First-principles data

Mg3 N4 W1(010) surface (space group Pmn21)
functional: r2SCAN
ionization potential: 4.78 eV

Sr3Ta2O7 (space group I4/mmm)
functional: r2SCAN
density: 7.31 g/cm³
energy above competing phases: 78 meV/atom
cohesive energy: 6.53 eV/atom
states at Fermi level: 0.20 per eV per atom

Be1 Te4 Zn3 (space group P-43m)
functional: PBEsol, with HSE06's band energies
acoustic phonons' share of the holes' resistance, to the nearest 5%: 10 %
momentum relaxation time of holes: 42 fs
hole mobility from full matrix elements, along the best axis: 150 cm²/(V s)
size of the Seebeck coefficient with 10¹⁸ holes per cm³, by that model: 420 μV/K
holes' density-of-states mass on HSE06's bands: 0.78 mₑ
weighted hole mobility, the mobility times the density-of-states mass to the power 3/2: 100 cm²/(V s)

Co3Al2Si (space group P-3m1)
functional: r2SCAN
shear modulus: 118 GPa
Young's modulus: 298 GPa

LaNi4Cu (space group P-6m2), (30-31) surface
functional: r2SCAN
surface energy: 1.78 J/m²

S1 Se2 Sr3 (space group Cc)
functional: Boltzmann equation in r2SCAN+rVV10
ratio of the best direction's lattice thermal conductivity to the worst's at 300 K by the Boltzmann equation in r2SCAN: 1.13
lattice thermal conductivity in its worst direction at 300 K by the Boltzmann equation in r2SCAN: 2.25 W/(m K)
mean width of the phonons, as a share of their frequency, at 300 K by the Boltzmann equation in r2SCAN: 2.02 %
mean lattice thermal conductivity at 300 K by the Boltzmann equation in r2SCAN: 2.42 W/(m K)
mean lattice thermal conductivity in r2SCAN with dispersion forces at 300 K in grains of 20 nm: 1.48 W/(m K)

Hf2 Li1 N3 (space group Cmcm)
functional: r2SCAN
shear modulus: 63 GPa
Young's modulus: 163 GPa

Ag1 B1 Hg2 S4 (space group Pmn21)
functional: r2SCANh
remark: without LO-TO splitting
highest zone-center phonon frequency: 639 cm⁻¹

Ba3CaNb2O9 (space group P-3m1)
functional: r2SCANh, of the electrons alone, at long wavelengths
birefringence: 0.042
refractive index: 2.053

B2 Fe4 Mn1 Si1 (space group I4/mcm)
functional: r2SCAN
largest atomic moment: 2.58 μB
magnetisation: 1.63 T
size of the spin polarisation at Fermi level: 18 %
lead of parallel spins over the best other order: 53 meV per magnetic atom
lab value: B2 Fe4 Mn1 Si1 (alloy, tetragonal Cr5B3 type, I4/mcm): saturation moment per atom = 1.065 μB (5 K, SQUID magnetometry)

Cr1 Rh3(111) surface (space group Pm-3m)
functional: r2SCAN
surface energy: 2.17 J/m²

B1 thorium monoantimonide
functional: r2SCAN+rVV10
bulk modulus: 87 GPa
lab value: bulk modulus = 84 GPa (high-pressure X-ray diffraction)

O7 Se2 V1 Zn1 (space group P21/c)
functional: r2SCAN+U
formation energy: -1.50 eV per atom

Al1 C4 Nb8 (space group C2/m)
functional: phonons alone in r2SCAN, at 300 K
mean free path of electrons at 300 K in r2SCAN: 2.8 nm

Cr1 Li4 O6 Sb1 (space group C2), temperature: 300, mass of: Li, mass: 2.0
functional: Boltzmann equation in r2SCAN+U, with Li's mass set to 2
remark: without scattering by spins
lattice thermal conductivity along b at 300 K by the Boltzmann equation in r2SCAN+U, with one element's mass changed: 8.03 W/(m K)
lattice thermal conductivity along c at 300 K by the Boltzmann equation in r2SCAN+U, with one element's mass changed: 4.73 W/(m K)

In1 Nb2 O6 (space group C2/m)
functional: r2SCAN
root-mean-square Fermi velocity: 1.88 10⁵ m/s
plasma frequency along a: 1.08 eV
plasma frequency along b: 2.00 eV
plasma frequency along c: 1.46 eV

Ge1 La2 Mg1 O6 (space group P21/c), temperature: 300
functional: Boltzmann equation in r2SCAN
mean lattice thermal conductivity at 300 K by the Boltzmann equation in r2SCAN: 3.55 W/(m K)
lattice thermal conductivity in r2SCAN at 300 K in the worst direction: 2.82 W/(m K)
ratio of the best direction's lattice thermal conductivity to the worst's at 300 K by the Boltzmann equation in r2SCAN: 1.40
mean width of the phonons, as a share of their frequency, at 300 K by the Boltzmann equation in r2SCAN: 2.69 %
share of the lattice thermal conductivity that is tunnelling between modes at 300 K by the Boltzmann equation in r2SCAN: 13.63 %

As1 Dy1 O1 Zn1 (space group P4/nmm)
functional: HSE06
remark: 4f levels left out
computed least direct gap: 1.76 eV
computed band gap with spin-orbit coupling: 1.65 eV

Be1 Cd3 O4 (space group Pmn21)
functional: HSE06
computed band gap: 1.84 eV

Ag1 In1 Te3 Zn1(112) surface (space group Cm)
functional: r2SCAN+rVV10
surface energy: 0.41 J/m²

stannite copper magnesium tin sulfide
functional: HSE06
computed least direct gap: 1.51 eV
computed band gap with spin-orbit coupling: 1.50 eV
lab value: band gap = 1.6 eV

B6 Mo5 (space group Cmmm)
functional: r2SCAN
shear modulus: 204 GPa
Young's modulus: 505 GPa

S1 Sb4 Y5 (space group I4/m)
functional: r2SCAN+rVV10
bulk modulus: 70 GPa

Mg2 Sc3 Zr1 (space group P4/mmm)
functional: r2SCAN
density: 3.21 g/cm³
energy above competing phases: 10 meV/atom
cohesive energy: 3.56 eV/atom
states at Fermi level: 0.82 per eV per atom

lithium perchlorate (space group Cmcm)
functional: r2SCAN+rVV10
computed band gap: 6.85 eV

Bi1 Rh1 Se1 (space group P213)
functional: r2SCAN+rVV10
bulk modulus: 117 GPa

C14 Cl2 F8 (space group P21/c)
functional: r2SCAN+D4
net magnetic moment: 0.00 μB per atom

BaSrTi2O6 (space group P4mm), (110) surface
functional: r2SCAN
remark: may be polar
surface energy: 3.62 J/m²

Ba4 Bi2 O1 (space group I4mm)
functional: r2SCAN+rVV10
formation energy: -1.73 eV per atom

Be2 Cd1 Hg1 S4 (space group I-42m)
functional: r2SCAN+rVV10
volume: 19.2 Å³ per atom

Ga2 Se2 Te1 (space group I41md)
functional: AMSET without the carriers' screening of phonons (r2SCAN's bands fitted to HSE06's, with spin-orbit coupling)
share of polar phonons in the pure crystal's scattering of holes at 900 K: 97 %
ratio of the best axis's peak power factor with holes at 900 K by AMSET to the worst axis's at that doping: 1.2
peak power factor with holes at 900 K by AMSET along the best axis: 3.8 μW/(cm K²)
conductivity with 10¹⁹ holes per cm³ at 900 K by AMSET: 6 S/cm
mobility with 10¹⁹ holes per cm³ at 900 K by AMSET: 4 cm²/(V s)

Fe5Sn2B (space group I4/mcm), (110) surface
functional: r2SCAN
work function: 4.44 eV